Computed values

| Compound | Space group | Case | Method | Remark | Result | experiment |
|---|---|---|---|---|---|---|
| LaCo2Al | R-3m | - | PET-OMat-S (machine-learned potential) | - | VRH shear modulus G 32.37 GPa; Young's modulus E in the Hill approximation 84.98 GPa; c11 153.3 GPa; c12 78.35 GPa; c13 36.35 GPa; c33 101.9 GPa | - |
| orthorhombic B2MoSc | Amm2, orthorhombic | - | RPA@r2SCAN | - | ΔEf -0.61 eV/atom | - |
| tetragonal ordered HgGe0.5Si0.5As2 | I-4, tetragonal | +1% [001] uniaxial strain | r2SCAN meta-GGA | - | volume per atom 24.8 Å³ per atom | - |
| orthorhombic Al4AuPdY2 | Amm2, orthorhombic | - | r2SCAN meta-GGA | - | electron-phonon mass enhancement parameter λ 0.264; conduction-electron mean free path at 300 K 12.48 nm | - |
| Ti4Cr4C3N | I4mm | - | r2SCAN meta-GGA | - | length of lattice vector a 4.273 Å; lattice constant c 14.04 Å; crystal density 5.822 g/cc; mean nearest-neighbour (NN) spacing 1.979 Å | - |
| tetragonal ordered HgS0.5Se0.5 | I-42d, tetragonal | - | r2SCAN meta-GGA | without LO-TO splitting | maximum zone-center phonon frequency (no LO-TO splitting) 259 1/cm | - |
| rhombohedral AlBGa4N6 | R3, rhombohedral | +2% [0001] uniaxial strain | r2SCAN meta-GGA | - | average strain perpendicular to the loading direction -0.355 % | - |
| monoclinic AlGa3N3Sb | Cm, monoclinic | biaxially strained by +2.4% in the (001) plane | BEEF-vdW | - | calculated band gap 0.00 eV | - |
| tetragonal LuNb2O8Sc | I-4m2, tetragonal | - | M06-SX | - | calculated direct gap Eg,dir 6.000 eV | - |
| tetragonal AuNi2W | I-4m2, tetragonal | - | r2SCAN+rVV10 | - | near-Fermi-level density of states (DOS, window half-width ≈ 0.2 eV) 0.698 states/eV per atom; Fermi velocity averaged over the Fermi surface 2.921 10⁵ m/s | - |
| orthorhombic OZr2 | Pnnm, orthorhombic | - | DFT (PBEsol) | - | ρ(300 K) 36.1 μΩ cm | - |
| tetragonal BaCd2Ge2 | I4/mmm, tetragonal | - | WC | - | calculated band gap 0.00 eV | - |
| tetragonal AgCu2Te4V | P-42m, tetragonal | - | HSE06 hybrid DFT | - | calculated band gap 1.17 eV | - |
| rhombohedral CsNa2P | R3m, rhombohedral | - | DFT (PBEsol) | without LO-TO splitting | maximum zone-center phonon frequency (no LO-TO splitting) 227 1/cm | - |
| orthorhombic BTa | Cmcm, orthorhombic | - | HSE06 hybrid DFT | without LO-TO splitting | maximum zone-center phonon frequency (no LO-TO splitting) 604 1/cm | - |
| orthorhombic HfO7Si2Sr | Cmcm, orthorhombic | - | SevenNet-l3i5+D3(BJ) (machine-learned potential) | without LO-TO splitting | maximum zone-center phonon frequency (no LO-TO splitting) 1195 1/cm | - |
| orthorhombic ordered Ga0.75Al0.25As | Amm2, orthorhombic | - | DFT-LDA | - | volume per atom 22.2 Å³ per atom | - |
| tetragonal NbRe2Zr | P4/mmm, tetragonal | shear strain of +1.12% between the [100] and [001] directions | r2SCAN meta-GGA | - | calculated band gap 0.00 eV | - |
| K2SCl4IBr | I4 | - | SOGGA | doubtful: it includes the strain energy of another functional's geometry | ΔEf -0.97 eV/atom | - |
| monoclinic ordered HfTe0.75Se0.25 | C2, monoclinic | - | HSE06 hybrid DFT | - | ΔEf -0.90 eV/atom | - |
| CdHgZn3S3Te2 | Cm | - | Stillinger-Weber (force field) | - | VRH shear modulus G 28.49 GPa; Young's modulus E in the Hill approximation 76.02 GPa; highest Gamma-point phonon wavenumber of the calculated cell 435.3 1/cm; alloy formation enthalpy from the Cm parent compounds Cd2Zn3S3Te2 and Hg2Zn3S3Te2 -1.419 meV atom⁻¹; isotropic Poisson ratio (VRH) 0.334; vL (polycrystal) 4.470 km/s | - |
| orthorhombic CdHg2S6Zn3 | Pmm2, orthorhombic | - | PBEsol+D3(BJ) | doubtful: it includes the strain energy of another functional's geometry | ΔEf -0.61 eV/atom | - |
| rhombohedral NiO | R-3m, rhombohedral | - | LDA+U | - | volume per atom 8.2 Å³ per atom | NiO (Fm-3m): volume = 9.12 Å³/atom (diffraction) |
| orthorhombic ordered Sn0.25Ge0.25Si0.5O2 | Cmm2, orthorhombic | - | HSE06 hybrid DFT | - | average electron effective mass 0.34 m_0 | - |